Simulation summary

When Sn2Co3S2 (R-3m) is measured, the volume is 15.54 Å³/atom (diffraction). When Sn2Co3S2 (R-3m, #166) (FM) is calculated with DFT-PBEsol, the volume is 15 Å³ per atom.
We ran PET-OMat-S (machine-learned potential) on WTaN2 (P3m1, #156) and found that its volume is 13 Å³ per atom.
We ran DFT (LDA) on RuGe2 (Cmce, #64) and found that its volume is 16 Å³ per atom.
When Cr3YMgO8 (Cm, #8) is calculated with PBE+U, the volume is 12 Å³ per atom.
When Zn2HgO3 (R3, #146) (biaxially strained by +1.2% in the (0001) plane) is calculated with DFT-PBEsol, the volume is 14 Å³ per atom.
When SnSe (Fm-3m) is measured, the volume is 27.27 Å³/atom (diffraction). When orthorhombic tin monoselenide (Pnma, #62) is calculated with DFT (LDA), the volume is 26 Å³ per atom.
When LaYO3 (P-3m1) (+0.5% biaxial strain in the (10-10) plane) is calculated with DFT-PBEsol, the volume is 15 Å³ per atom.
In the lab, SrZrO3 (Pnma) shows a volume of 13.79 Å³/atom (diffraction). We ran RPBE on cubic perovskite SZO and found that its volume is 15 Å³ per atom.
When Zn2STe (P3m1, #156) (under 0.5 GPa) is calculated with Stillinger-Weber (force field), the volume is 24 Å³ per atom.
We ran DFT-PBE on Li4SrSe2Br2 (P4/mmm) and found that its volume is 26 Å³ per atom.
We ran DFT-PBE on Zn3Cd3Se2Te4 (P3m1, #156) (+1% uniaxial deformation along [1-100]) and found that its volume is 31 Å³ per atom.
We ran DFT (LDA) on ZrCo2Si2 (I4/mmm, #139) and found that its volume is 13 Å³ per atom.
When VTaC (P3m1, #156) is calculated with DFT-PBEsol, the volume is 12 Å³ per atom.
We ran DFT-PBEsol on InSc2N3 (C2/m, #12) and found that its volume is 12 Å³ per atom.
We ran r2SCAN+D3(BJ) on SnHfS2Se2 (P3m1, #156) and found that its volume is 24 Å³ per atom.
When TiHf3N2 (Amm2, #38) is calculated with DFT-PBEsol, the volume is 14 Å³ per atom.
Experiment gives unstrained InAs (F-43m) a volume of 27.79 Å³/atom (diffraction). We ran SevenNet-l3i5 (machine-learned potential) on rocksalt indium(III) arsenide (biaxially strained by +0.8% in the (111) plane) and found that its volume is 24 Å³ per atom.
Experiment gives unstrained YAlO3 (P63/mmc) a volume of 12.34 Å³/atom (diffraction). When yttrium orthoaluminate (YAlO3) (R-3c, #167) (+1% uniaxial deformation along [0001]) is calculated with DFT-PBEsol, the volume is 10 Å³ per atom.
We ran rigid-ion Morse (force field) on GeSi3O8 (Cmmm, #65) (-0.75% uniaxial deformation along [010]) and found that its volume is 9 Å³ per atom.
We ran SevenNet-l3i5 (machine-learned potential) on NbTi2CAs2 (P3m1, #156) and found that its volume is 15 Å³ per atom.
We ran GFN1-xTB (tight binding) on SiSn (Pmma, #51) and found that its volume is 27 Å³ per atom.
We ran PBE+D3(BJ) on Al2SeS (R3m) and found that its volume is 23 Å³ per atom.
We ran PET-OMat-S (machine-learned potential) on RhRu3Mo2W2 (Pm, #6) (-1.2% uniaxial deformation along [100]) and found that its volume is 15 Å³ per atom.
When SnSi3O8 (Immm, #71) (biaxially strained by -3% in the (010) plane) is calculated with rigid-ion Morse (force field), the volume is 9 Å³ per atom.